| Formula | Space group | Case | measured | Functional | Volume [Å3/atom] |
|---|---|---|---|---|---|
| Hf3Co4Ge4 | Immm | - | - | BEEF-vdW | 14.9 |
| ordered In0.6Sc0.4N | C2/m | - | - | PET-OMAD-S (machine-learned potential) | 12.0 |
| NbSb6O12 | R-3 | - | - | r²SCAN | 15.8 |
| Ti4Mn | I4/m | - | - | r²SCAN+rVV10 | 15.5 |
| Pb2CdSnTe4 | Cccm | - | - | PET-OMat-S (machine-learned potential) | 33.1 |
| chalcopyrite CdSnAs2 | I-42d | - | - | PBEsol | 27.9 |
| Pu3Sn | P4mm | +1% biaxial strain parallel to (100) | - | r²SCAN | 26.6 |
| ordered In0.25Al0.75Sb0.25As0.75 | P3m1 | -1% biaxial strain parallel to (0001) | - | HSE06 | 25.3 |
| SrRuFeO6 | P-31c | -3% biaxial strain in the (0001) plane | - | CHGNet 0.3.0 (machine-learned potential) | 13.4 |
| C3H5NS2 | P-1 | - | volume 11.34 Å³/atom (120 K, diffraction) | rVV10 | 11.0 |
| cubic CeO2 | - | - | volume 13.19 Å³/atom (295 K, diffraction) | HSE06 | 13.1 |
| AuInGeSe2S2 | C2 | ε_[100] = +0.8%, uniaxial | - | r²SCAN | 24.8 |
| Sb4S2TeSeCl4 | Cm | - | - | HSE06+D3 | 30.1 |
| Ba4Hf3O10 | I4/mmm | -2% uniaxial strain along [001] | - | PET-OMAD-S (machine-learned potential) | 15.0 |
| Al2Se3 | Pna2_1 | at a pressure of 3 GPa | Al2Se3 (Cc) at ambient pressure: volume 24.63 Å³/atom (diffraction) | PBEsol | 20.5 |
| Mg4Ag3Ge | R-3m | - | - | PBEsol | 17.9 |